Computed values

YInCO in R-3m / HSE12 / Debye temperature from elastic constants: 484.1 K
Zr4O in Pm-3m / r²SCAN / mean atomic volume: 18.8 Å³ per atom
ordered Ba0.5Sr0.5Au in P4/mmm / PBEsol / lowest zone-centre optic mode frequency (negative when imaginary): 52.16 cm^-1 / phonon-limited in-plane resistivity ρ_ab at 300 K: 21.06 μΩ·cm / e-ph resistivity at 300 K (I ∥ c): 21.72 μΩ·cm / EPC constant λ: 0.414 / electron mean free path at 300 K: 6.698 nm
Al3PAs2 in I-4m2, (001) biaxial strain, ε = -1% / PET-MAD-S 1.6 (machine-learned potential) / total energy per atom referenced to zero strain: 1.562 meV atom⁻¹ / average in-plane stress (tensile positive): -1.146 GPa
CSi9 in Imm2 / GFN1-xTB (tight binding) / mean atomic volume: 19.4 Å³ per atom
C15 TaCo2 in Fd-3m / SevenNet-l3i5 (machine-learned potential) / mean atomic volume: 12.7 Å³ per atom; vs lab value: volume = 12.59 Å³/atom (diffraction)
Cu5Ga in Cmmm / PBEsol / DOS near E_F (about ±0.2 eV): 0.323 states/eV per atom / G_VRH: 48.57 GPa / Young's modulus E in the Hill approximation: 132.1 GPa / ν_H: 0.360 / longitudinal acoustic velocity (polycrystalline average): 4.937 km/s / S-wave velocity of the polycrystalline material: 2.311 km/s
Y2Sc3In2N7 in R3m, -4.5% biaxial strain in the (0001) plane / PET-OMat-S (machine-learned potential) (remark: without LO-TO splitting) / highest Γ-point phonon frequency: 644 cm^-1
LaZn2Al2 in P4/mmm, fixed SrZn2Al2 cell / r²SCAN / mean nearest-neighbour distance: 2.722 Å / average nearest-neighbor distance at the 16-coordinate La site: 3.400 Å
ordered Sn0.5Ge0.5S0.5Te0.5 in Pm, (100) biaxial strain, ε = +0.5% / rev-vdW-DF2 / mean atomic volume: 29.2 Å³ per atom
ordered BaSe0.25Te0.75 in Pmmm / r2SCAN+SOC (remark: doubtful: it includes the strain energy of another functional's geometry) / formation energy: -2.17 eV per atom
TiAu4 in I4/m / HISS / DOS near E_F (about ±0.2 eV): 0.306 states/eV per atom
titanium(IV) selenide in Pbcn, (001) biaxial strain, ε = -1.6% / PBEsol / lowest zone-centre optic mode frequency (negative when imaginary): 70.40 cm^-1
CsRbSn2O3 in R-3m, -2.4% biaxial strain in the (10-10) plane / LDA / total energy per atom referenced to zero strain: 5.829 meV atom⁻¹ / average in-plane stress (tensile positive): -1.735 GPa
silver(I) metaphosphate in C2/m / PBEsol (remark: without LO-TO splitting) / highest Γ-point phonon frequency: 865 cm^-1
RuPt5 in C2/m / r²SCAN / DOS near E_F (about ±0.2 eV): 1.365 states/eV per atom
SnGe8Pb3 in Pmm2 / r²SCAN / DOS near E_F (about ±0.4 eV): 0.141 states/eV per atom
CB4Cl6O in R3m / r2SCAN+D3(BJ)-ATM / mean atomic volume: 21.5 Å³ per atom; vs lab value: volume = 22.69 Å³/atom (292 K, diffraction)
LuScAl2O6 in R3 / WC (remark: doubtful: it includes the strain energy of another functional's geometry) / formation energy: -3.31 eV per atom
AlSiO3 in P-31m, fixed InSiO3 cell / r2SCAN+D3(BJ) / calculated band gap E_g: 3.30 eV
YTiIrZn in F-43m / HSE06 / calculated band gap E_g: 0.00 eV
Ag2In2SnSb in P-4m2 / PBEsol / elastic stiffness constant C33: 77.85 GPa / elastic stiffness constant C44: 2.34 GPa / free-carrier plasma energy averaged over all directions: 6.492 eV / ab-plane unscreened plasma frequency: 6.494 eV / intraband plasma frequency ω_p (E ∥ c): 6.490 eV / mean ρ_0 × λ over crystal directions: 12.44 10⁻¹⁶ Ω m²
ordered In0.25Al0.75N in P3m1, under 4 GPa / GW (G0W0@r2SCAN) / calculated lowest direct band-gap energy E_dir: 2.920 eV
Zr2PbGeS6Se2 in Cm, +1% biaxial strain in the (100) plane, other dimensions held / LDA / calculated band gap E_g: 0.47 eV